First-principles data

BeZnMg$_2$Te$_4$ (space group I$\bar{4}$) was studied in DFT-r2SCAN, where its net moment equals 0.00 μB per atom.

ordered Cd$_{0.5}$Zn$_{0.5}$S (space group I$\bar{4}$2d) was studied in r2SCAN+rVV10, where its density equals 4.57 g/cm³, its energy above competing phases equals 7 meV/atom and its cohesive energy equals 3.16 eV/atom.

ordered Ga$_{0.5}$Al$_{1.5}$O$_3$ (space group Cm) was studied in DFT-HSE06, where its energy of formation equals -2.84 eV per atom.

HgTe (space group Pa$\bar{3}$) was studied in r2SCAN+rVV10, where its volume equals 31.3 Å³ per atom. Measurements on HgTe (F-43m) find a volume of 33.85 Å³/atom (diffraction).